Simulation summary

vanadium tin selenide (VSnSe4), atomically thin sheet, -1% uniaxial strain in its plane, at right angles to a shortest lattice vector; DFT-PBEsol (remark: doubtful); spin polarization near the Fermi level: 37.78 %; max. atomic spin moment m_s: 0.639 Bohr magnetons
TaNiSi2 (Pmn21); DFT-PBE; average volume per atom: 13.4 Å³ per atom
GeSnS2Se2, atomically thin sheet, +1.2% uniaxial strain along a shortest lattice vector; GLLB-SC; m_h* (harmonic average over directions): 0.498 m_0
WSeTe (P63mc); DFT-HSE06; calculated minimum direct energy gap: 1.641 eV
trigonal LiSrLaTi3O9 (P3m1, No. 156); DFT-PBEsol; conduction-band effective mass: 0.91 m_0
trigonal SiC (P3m1, No. 156); DFT (LDA); unit-cell parameter a: 2.944 Å; unit cell dimension c: 16.84 Å; mass per unit volume: 3.162 g/cm³; mean nearest-neighbour distance: 1.777 Å; shortest Si nearest-neighbor distance: 1.822 Å; vs experiment: SiC (6H, P63mc): density 3210 kg/m³ (300 K)
rock salt NbN, on the lattice of ZrN; DFT-PBEsol; compression modulus: 191 GPa; vs experiment: NbN (Fm-3m): bulk modulus 319 GPa (on a polycrystal)
rock-salt BaO (Fm-3m); DFT-PBEsol (remark: without LO-TO splitting); ω_max(Γ): 96 cm^-1; vs experiment: highest zone-centre phonon 146 cm⁻¹ (infrared TO mode)
c-BP; TASK; m_h* (harmonic average over directions): 0.229 m_0
rhombohedral BAlAsSb (R3m, No. 160); DFT-PBE; average volume per atom: 21.2 Å³ per atom
monoclinic SnGeS2 (Pm, No. 6); DFT-PBEsol; aggregate shear-wave velocity V_S: 2.292 km s⁻¹; Debye temperature Θ_D from the average sound velocity: 273.8 K
hexagonal sodium lithium selenide (NaLiSe2) (P6_3/mmc, No. 194); HSE06@PBE; calculated energy band gap: 1.24 eV
monoclinic lead tungsten selenide (PbWSe4) (P2/m, No. 10); DFT (LDA); density of electronic states g(E) within roughly 0.2 eV on either side of the Fermi level: 0.356 states/eV per atom
bcc Ta; DFT-PBEsol; average volume per atom: 17.7 Å³ per atom; vs experiment: volume 18.06 Å³/atom (diffraction)
A15 Ti3Ir; PET-MAD-S 1.6 (machine-learned potential) (remark: without LO-TO splitting); ω_max(Γ): 314 cm^-1
CsSnIBr2 perovskite (P4/mmm, No. 123), -1% uniaxial strain along [110]; DFT-r2SCAN; average volume per atom: 42.6 Å³ per atom